First-principles data

We ran PBE+D3(BJ) on Re1 S4 W1 (space group P3̄m1, No. 164) and found that its mean atomic volume is 17.1 Å³/atom.
When Sc3InN4 (space group Cmmm) (+1.2% biaxial strain in the (001) plane) is calculated with PET-OMat-S (machine-learned potential), the strain-induced change in total energy is 4.146 meV/atom and the average of the two in-plane principal stresses (tension taken as positive) is 4.659 GPa.
We ran WC on Ba2 O6 Sn1 Ti1 (space group Pmm2, No. 25) (-2% biaxial strain in the (001) plane) and found that its calculated bandgap is 1.97 eV.
We ran LDA on GeSc2Se2Te2 (space group R-3m) (at 4 GPa) and found that its mean atomic volume is 24.2 Å³/atom.
We ran GGA-PBE on Al2 N3 Y1 (space group Cmc2₁, No. 36) (+2% uniaxial strain along [010], other dimensions held) and found that its direction-averaged hole mass m_h (harmonic mean) is 1.393 m₀.
In experiments on unstrained In2 Pt3 (P63/mmc), the band gap is 0 eV (a metal, no gap). When In2 Pt3 (space group P6₃/mmc, No. 194) (-2.25% uniaxial strain along [0001], other dimensions held) is calculated with LAK, the calculated bandgap is 0.00 eV.
When Ge1 Pd1 Ti1 (space group P6̄2m, No. 189) (-1% biaxial strain in the (0001) plane) is calculated with GGA-PBEsol, the density of states within about 0.2 eV of the Fermi energy is 0.521 states/eV per atom, the strain-induced change in total energy is 1.999 meV/atom and the average of the two in-plane principal stresses (tension taken as positive) is -1.982 GPa.
We ran GGA-PBE on N4 Nb2 Ta1 Zr1 (space group Pmm2, No. 25) (-3% biaxial strain in the (001) plane, other dimensions held) and found that its density of states within about 0.2 eV of the Fermi energy is 0.313 states/eV per atom.
As measured, unstrained LiAlO2 (P41212) has a volume of 10.43 Å³/atom (345 K, diffraction). When layered alpha-lithium aluminium oxide (-1.2% biaxial strain in the (0001) plane) is calculated with GGA-PBE, the mean atomic volume is 8.1 Å³/atom.
We ran GGA-PBEsol on ordered Cs₀.₅Na₀.₅Cl (space group Cmcm, No. 63) and found that its ΔE_f is -1.91 eV atom⁻¹.
When θ-Al2Cu (space group I4/mcm) (+2% biaxial strain in the (001) plane) is calculated with GGA-PBEsol (remark: doubtful: the k-mesh, or the interpolation on it, may be too coarse), the density of states within about 0.2 eV of the Fermi energy is 0.325 states/eV per atom.
We ran PET-MAD-S 1.6+D3(BJ) (machine-learned potential) on magnesium orthogermanate (Mg₂GeO₄) (space group P3̄m1, No. 164) (-1.6% uniaxial strain along [11-20]) and found that its strain-induced change in total energy is 1.444 meV/atom and its uniaxial stress (+ tensile, − compressive) is -2.692 GPa.
When MoP (space group P-6m2) (at 2.5 GPa) is calculated with LDA, the lowest zone-centre optic mode frequency (negative when imaginary) is 425.5 cm-1.
We ran GGA-PBE on Co1 Cu1 (space group P2/m, No. 10) and found that its net spin moment is 0.79 μB/atom.
As measured, ScN (rock salt, Fm-3m) has a band gap of 1.2 eV (ARPES). When h-scandium(III) nitride (space group P6₃/mmc, No. 194) is calculated with GW (G₀W₀@PBE), the calculated bandgap is 1.64 eV.
We ran GGA-PBEsol on In1 N3 Sc2 (space group P3̄m1, No. 164) (-1% uniaxial strain along [0001]) and found that its calculated direct band gap is 2.164 eV.
In experiments on unstrained TiO2 (Pbca), the volume is 10.72 Å³/atom (diffraction). When brookite titanium(IV) oxide (-3% biaxial strain in the (001) plane) is calculated with PET-OMat-S (machine-learned potential), the mean atomic volume is 10.7 Å³/atom.
We ran GGA-PBEsol on InGaAl2SbAs3 (space group Pm) (at 1 GPa) and found that its maximum distance from Al to its first-shell neighbors is 2.586 Å and its relative volume variation is -1.554 %.
When As1 Cl1 In1 Sc1 (space group R3m, No. 160) (at 2 GPa) is calculated with r²SCAN+rVV10, the mean atomic volume is 27.2 Å³/atom.
As measured, unstrained ScIr2 (Fd-3m) has a volume of 16.53 Å³/atom (diffraction). We ran GGA-PBEsol on C15 ScIr₂ (space group Fd3̄m, No. 227) (+1.6% biaxial strain in the (110) plane) and found that its mean atomic volume is 16.7 Å³/atom.
Experiment gives PbCl2 (Pnma) a band gap of 4.86 eV (probably a direct gap, at an unstated temperature, from optical spectra, on microcrystals embedded in NaCl). We ran HSE06@PBE on cotunnite (plumbous chloride) (+3.6% biaxial strain in the (010) plane) (remark: doubtful: the k-points may have missed a band edge, or a crossing of bands) and found that its calculated direct band gap is 4.991 eV.
When Cu1 Sn1 (space group P6₃/mmc, No. 194) (on the lattice of AuSn) is calculated with PET-OMAD-S (machine-learned potential) (remark: without LO-TO splitting), the highest optical phonon frequency at Γ is 115 cm-1.
We ran GGA-PBEsol on zinc-blende Si₀.₅Ge₀.₅ (-0.75% biaxial strain in the (001) plane) and found that its mean atomic volume is 21.3 Å³/atom.
When ordered Ge₀.₅Si₀.₅S₂ (space group I4̄, No. 82) is calculated with LAK (remark: doubtful: it includes the strain energy of another functional's geometry), the ΔE_f is -0.62 eV atom⁻¹.
In the lab, PtIn2 (Fm-3m) shows a volume of 21.37 Å³/atom (diffraction). When damiaoite (PtIn₂) is calculated with GGA-PBE, the mean atomic volume is 22.5 Å³/atom.
We ran PW91 on Ag2 Au9 Cu1 In3 (space group P3m1, No. 156) and found that its density of states within about 0.4 eV of the Fermi energy is 0.326 states/eV per atom.
We ran SevenNet-0 (machine-learned potential) on Hf5 N5 O2 (space group C2/m, No. 12) and found that its ΔE_f is -2.15 eV atom⁻¹.
When ordered WS₀.₇₅Se₁.₂₅ (space group Pm, No. 6) (+1.2% shear strain between [010] and [001]) is calculated with LDA (remark: doubtful), the CBM effective mass is 0.63 m₀.
When O6 Pb1 Sr2 Zr1 (space group Amm2, No. 38) (on the lattice of Sr2ZrTiO6) is calculated with GGA-PBEsol, the calculated direct band gap is 2.326 eV.
Experiment gives TiSi (Pnma) at ambient pressure a band gap of 0 eV (metallic, no gap). We ran GGA-PBEsol on FeB-type titanium monosilicide (at 2.5 GPa) and found that its calculated bandgap is 0.00 eV.
We ran PBE+D3(BJ)-ATM on cristobalite-type boron orthophosphate (space group I4̄, No. 82) and found that its ΔE_f is -2.31 eV atom⁻¹.
We ran r²SCAN+rVV10 on ordered YSc₀.₅Al₀.₅N₂ (space group R3m, No. 160) and found that its CBM effective mass is 0.27 m₀.